Rb2SeCl4IBr in I4mm, tetragonal by PBEsol+D3(BJ)-ATM → one-third of the trace of the high-frequency dielectric tensor 4.792, isotropically averaged refractive index n(λ → ∞) 2.189
wurtzite ZnTe by PET-MAD-S 1.6+D3(BJ) (machine-learned potential) → volume 28.0 Å3/atom [measured: volume 27.59 Å³/atom (diffraction)]
Zr3SSe5 in P31m, trigonal by B3PW91 → theoretical E_gap 1.54 eV
CaAuAs in Cmc21, orthorhombic by DFT (PBEsol) → unit-cell edge length a 4.396 Å, cell length b 7.580 Å, c lattice constant 7.795 Å, volumetric mass density 7.978 g/cc, mean nearest-neighbor separation 2.733 Å, mean bond length at the As site for 3-fold coordination 2.542 Å
WC-type ZrS in P-6m2, hexagonal, (10-10) in-plane biaxial strain of +1% by DFT (r2SCAN) → c lattice constant 3.497 Å, volumetric mass density 5.652 g/cc, mean nearest-neighbor separation 2.647 Å, distance from sulfur to the closest atom in its first coordination shell 2.647 Å, first-shell S bond distance (max.) 2.658 Å, relative change in the (10-10) interplanar spacing -0.820 % [measured: unstrained ZrS (P-6m2): a = 3.446, c = 3.445 Å (powder)]
KAuSeS in Pmc21 by DFT (LDA) → electron band mass 0.65 m_e
Hf2MoN3 in Immm by DFT (r2SCAN) → softest optical mode frequency at q = 0 (negative if unstable) -104.0 cm⁻¹
ordered PbSe0.25S0.5Te0.25 in Pmmm, orthorhombic by PET-MAD-S 1.6 (machine-learned potential) (remark: without LO-TO splitting) → maximum zone-center phonon frequency (no LO-TO splitting) 194 cm⁻¹